| formula | symmetry | functional | result | experiment |
|---|---|---|---|---|
| KNa2Ag3P2 | R-3m | DFT (r2SCAN) | energy above hull 0.0 meV/atom; cohesive energy 2.67 eV/atom; density 4.22 g/cm³ | - |
| orthorhombic Li2EuSi | Pmmn | DFT (r2SCAN) | nearest neighbours (Li–Li) 2.63 Å; nearest neighbours (Li–Si) 2.68 Å; nearest neighbours (Eu–Si) 3.17 Å | - |
| Ti3Co2Au3 | P-62m | DFT (r2SCAN) | net moment 0.0 μB/atom | - |
| orthorhombic NbIrGe | Pnma | DFT (r2SCAN) | volume 16 Å³/atom | volume 15.52 Å³/atom (diffraction) |
| cubic Sr2FeSnO6 | Fm-3m | r²SCAN+U | wavelength (dip in reflectance) 610 nm; reflectance (dip in reflectance) 5 % | - |
| cubic Mg2Pd6B | Fm-3m | DFT (r2SCAN) | elastic constant (C11) 207 GPa; elastic constant (C12) 124 GPa; elastic constant (C44) 68.4 GPa | - |
| tetragonal CsTl2NbS4 | I-42m | r²SCAN+rVV10 | field gradient Vzz (Nb) 3.73 ×10²¹ V/m²; field gradient's asymmetry (Nb) 0.00; quadrupole coupling size (Nb) 28.9 MHz; highest NQR line (Nb) 4.81 MHz; field gradient Vzz (S) -2.41 ×10²¹ V/m²; field gradient's asymmetry (S) 0.91 | - |
| Ni3Co2Sb(PO4)6 | P1 | r²SCAN+U | energy of formation -1.9 eV/atom | - |
| rhombohedral NaSn2As2 | R-3m | r²SCAN+rVV10 | mean Bader charge (Na) 0.84 e; mean Bader charge (Sn) 0.55 e; mean Bader charge (As) -0.97 e | - |
| BaInIrO6 | P312 | DFT (r2SCAN) | net moment 0.0 μB/atom | - |
| monoclinic Rb2Ho2HfS6 | C2/m | r²SCAN+rVV10 | volume 28 Å³/atom | - |
| orthorhombic Nb4Mo3Fe | Pmmm | DFT (r2SCAN) | net moment 0.0 μB/atom | - |